Calculated properties

At the PBEsol level, otavite (cadmium carbonate) in R-3c shows an elastic constant C33 of 101.9 GPa, an elastic constant C44 of 33.86 GPa, a highest zone-centre vibration of the computed cell of 1389 cm⁻¹, a Poisson's ratio (Hill average) of 0.350, a longitudinal speed of sound in a polycrystal of 5.454 km/s and a transverse speed of sound in a polycrystal of 2.620 km/s. At the PBEsol level, MgZnO2 in P3m1 ((0001)-plane biaxial strain: +0.75%) shows an elastic constant C33 of 152.5 GPa, an elastic constant C44 of 45.45 GPa, an energy relative to the unstrained cell of 0.662 meV/atom, a mean in-plane stress, positive in tension of 1.435 GPa, a Poisson's ratio (Hill average) of 0.351 and a longitudinal speed of sound in a polycrystal of 6.576 km/s. At the PBEsol level, cooperite (platinum monosulfide) (at 12 gigapascals) shows an elastic constant C33 of 423.7 GPa, an elastic constant C44 of 18.71 GPa, a Poisson's ratio (Hill average) of 0.443, a longitudinal speed of sound in a polycrystal of 4.556 km/s, a transverse speed of sound in a polycrystal of 1.463 km/s and an elastic Debye temperature of 192.9 K. According to PBEsol, InAlN2 in P3m1 has an elastic constant C33 of 332.4 GPa, an elastic constant C44 of 62.21 GPa, a Poisson's ratio (Hill average) of 0.298, a Vickers hardness (empirical estimate) of 11.42 GPa, a longitudinal speed of sound in a polycrystal of 6.931 km/s and a transverse speed of sound in a polycrystal of 3.714 km/s. At the PBEsol level, AlB2-type ZrB2 in P6/mmm (at 7.5 GPa) shows an elastic constant C33 of 496.9 GPa, an elastic constant C44 of 289.4 GPa, a Poisson's ratio (Hill average) of 0.145, a longitudinal speed of sound in a polycrystal of 9.919 km/s, a transverse speed of sound in a polycrystal of 6.392 km/s and an elastic Debye temperature of 976.0 K. In experiments on ZrB2 (P6/mmm) at ambient pressure, the C44 is 247.5 GPa (single crystal, 300 K), the Poisson's ratio is 0.144 (298 K) and the Debye temperature is 585 K (calorimetric, low temperature, acoustic modes only convention, low-temperature heat capacity). In experiments on ZrB2 (hexagonal, P6/mmm) at ambient pressure, the C33 is 436 GPa. At the LDA level, MgZnSSe in P3m1 shows an elastic constant C33 of 120.2 GPa, an elastic constant C44 of 17.79 GPa, a Poisson's ratio (Hill average) of 0.343, a longitudinal speed of sound in a polycrystal of 4.969 km/s, a transverse speed of sound in a polycrystal of 2.427 km/s and an elastic Debye temperature of 291.3 K. At the LDA level, 3R-copper(I) aluminate shows an elastic constant C33 of 636.9 GPa, an elastic constant C44 of 39.94 GPa, a Poisson's ratio (Hill average) of 0.309, a longitudinal speed of sound in a polycrystal of 7.743 km/s, a transverse speed of sound in a polycrystal of 4.068 km/s and an elastic Debye temperature of 635.5 K. According to PBEsol, ScInN2 in P-4m2 (-1% biaxial strain in the (001) plane) has an elastic constant C33 of 180.6 GPa, an elastic constant C44 of 59.04 GPa, an energy relative to the unstrained cell of 1.305 meV/atom, a mean in-plane stress, positive in tension of -1.337 GPa, a Poisson's ratio (Hill average) of 0.366 and a longitudinal speed of sound in a polycrystal of 6.174 km/s. At the PBEsol level, AlB2P3 in I-4m2 shows an elastic constant C33 of 268.0 GPa, an elastic constant C44 of 100.0 GPa, a Poisson's ratio (Hill average) of 0.216, a Vickers hardness (empirical estimate) of 13.93 GPa, a longitudinal speed of sound in a polycrystal of 9.602 km/s and a transverse speed of sound in a polycrystal of 5.780 km/s. According to PBEsol, Nb3TaN4 in P-6m2 has an elastic constant C33 of 661.5 GPa, an elastic constant C44 of 216.2 GPa, a Poisson's ratio (Hill average) of 0.244, a longitudinal speed of sound in a polycrystal of 7.858 km/s, a transverse speed of sound in a polycrystal of 4.574 km/s and an elastic Debye temperature of 691.3 K. According to PBEsol, layered LiCoO2 in R-3m has an elastic constant C33 of 225.6 GPa, an elastic constant C44 of 62.97 GPa, a Poisson's ratio (Hill average) of 0.260, a longitudinal speed of sound in a polycrystal of 7.424 km/s, a transverse speed of sound in a polycrystal of 4.230 km/s and an elastic Debye temperature of 703.0 K. In experiments on it, the Poisson's ratio is 0.24 (pulse-echo ultrasound), the longitudinal speed of sound is 6.96 km/s (roughly, at 95% of full density, by pulse-echo ultrasound, on a textured polycrystal) and the transverse speed of sound is 4.09 km/s (roughly, at 95% of full density, by pulse-echo ultrasound, on a textured polycrystal). At the r²SCAN level, PtCoNiAl3 in P4mm shows an elastic constant C33 of 235.7 GPa, an elastic constant C44 of 120.5 GPa, a Drude plasma energy (mean over directions) of 5.111 eV, a Drude plasma energy (in the basal plane) of 5.060 eV, a Drude plasma energy (along c) of 5.211 eV and a resistivity times mean free path, ρλ (mean over directions) of 12.52 10⁻¹⁶ Ω m². According to PBEsol, Ta2RuAl5 in P4/mmm has an elastic constant C33 of 242.2 GPa, an elastic constant C44 of 92.29 GPa, a Poisson's ratio (Hill average) of 0.282, a longitudinal speed of sound in a polycrystal of 5.695 km/s, a transverse speed of sound in a polycrystal of 3.140 km/s and an elastic Debye temperature of 418.6 K. At the PBEsol level, AlNbC2 in P-6m2 shows an elastic constant C33 of 490.7 GPa, an elastic constant C44 of 84.84 GPa, a Drude plasma energy (mean over directions) of 2.047 eV, a Drude plasma energy (in the basal plane) of 1.985 eV, a Drude plasma energy (along c) of 2.167 eV and a resistivity times mean free path, ρλ (mean over directions) of 48.24 10⁻¹⁶ Ω m². At the PBE+D3(BJ) level, brucite (MgH2O2) (at 1.5 gigapascals) shows an elastic constant C33 of 96.43 GPa, an elastic constant C44 of 34.01 GPa and a Poisson's ratio (Hill average) of 0.212. In the lab, MgH2O2 (brucite, trigonal, P-3m1) at ambient pressure shows a C33 of 46.3 GPa (single crystal, 300 K, Brillouin scattering) and a C44 of 21.7 GPa (single crystal, 300 K, Brillouin scattering). According to PBEsol, ScAlN2 in P4/nmm has an elastic constant C33 of 434.1 GPa, an elastic constant C44 of 199.6 GPa, a Poisson's ratio (Hill average) of 0.192, a longitudinal speed of sound in a polycrystal of 10.40 km/s, a transverse speed of sound in a polycrystal of 6.421 km/s and an elastic Debye temperature of 982.8 K.